rosiaite-type strontium metaantimonate was studied in LAK, where its volume equals 14.6 A^3/atom. Measurements on SrSb2O6 (P-31m) find a volume of 14.35 Å³/atom (294 K, diffraction).
Within LDA (VWN), S4 Sn1 Ti1 [P-3m1, no. 164] (remark: doubtful: the gap is so narrow that the bands may be inverted) is found to have a hole effective mass (harmonic mean over directions) of 0.726 mₑ.